Simulation summary

At the DFT (PBEsol) level, La₂Pd₆Sn in P-3m1, #164 shows a volume of 19 Å³/atom.
According to PET-OMAD-S (machine-learned potential), Pb4Sn2Mg2Te7S in P1 has a volume of 30 Å³/atom.
At the MACE-MPA-0 (machine-learned potential) level, Sr4IrRuO8 in Cmmm shows a volume of 14 Å³/atom.
According to DFT (PBEsol), Ti₂FeIn in P4/mmm, #123 has a volume of 16 Å³/atom.
According to DFT (PBEsol), strontium scandate in Cmcm, #63 has a volume of 12 Å³/atom.
At the r2SCAN meta-GGA level, Ge in R-3m shows a volume of 19 Å³/atom. In the lab, Ge (Fd-3m) shows a volume of 22.64 Å³/atom (298 K, diffraction).
At the PET-OMat-S (machine-learned potential) level, YIrGa in Pnma, #62 shows a volume of 19 Å³/atom.
According to MACE-MPA-0 (machine-learned potential), MnNi₂ in I4₁/amd, #141 has a volume of 12 Å³/atom.
According to r2SCAN meta-GGA, LaY₃Lu₂N₆ in C2, #5 has a volume of 15 Å³/atom.
According to r2SCAN meta-GGA, ordered InAs₀.₂₅P₀.₁₂₅Sb₀.₆₂₅ in Cm, #8 has a volume of 32 Å³/atom.
According to SG4, MgHgZn2Te4 in Fmm2 has a volume of 31 Å³/atom.
According to rigid-ion Morse (force field), Sr₂TiSnO₆ in Fm-3m, #225 has a volume of 13 Å³/atom.
At the r2SCAN meta-GGA level, ordered Mg₀.₅Zn₀.₁₂₅Cd₀.₃₇₅Te in C2, #5 shows a volume of 34 Å³/atom.
At the N12 level, Zr₂In in Cmcm, #63 shows a volume of 22 Å³/atom.
At the r2SCAN meta-GGA level, Fe₇Co in I4/mmm, #139 shows a volume of 12 Å³/atom.
At the DFT-LDA level, MnSiGe in Fmm2, #42 shows a volume of 12 Å³/atom.
At the r2SCAN meta-GGA level, LiCd₃Ti₄Al₄Ga₄ in Fmm2, #42 shows a volume of 16 Å³/atom.
According to DFT (PBEsol), Ti₄Nb₃Pt₂ in P-3m1, #164 has a volume of 16 Å³/atom.
At the PET-MAD-S 1.6 (machine-learned potential) level, Cu3SbTe4 in Pmn21 shows a volume of 28 Å³/atom.
At the r2SCAN meta-GGA level, La₅NO₂Se₂S₂ in C2/m, #12 shows a volume of 23 Å³/atom.
At the r2SCAN meta-GGA level, Sc₂Zn₂O₅ in P-3m1, #164 shows a volume of 12 Å³/atom.
According to r2SCAN meta-GGA, CaGa2Sn in P4/mmm has a volume of 22 Å³/atom.
According to SevenNet-l3i5 (machine-learned potential), Sc₃Pt₂Ag₃ in P-62m, #189 has a volume of 20 Å³/atom.
According to DFT (PBEsol), ScPtNiSn in F-43m has a volume of 16 Å³/atom.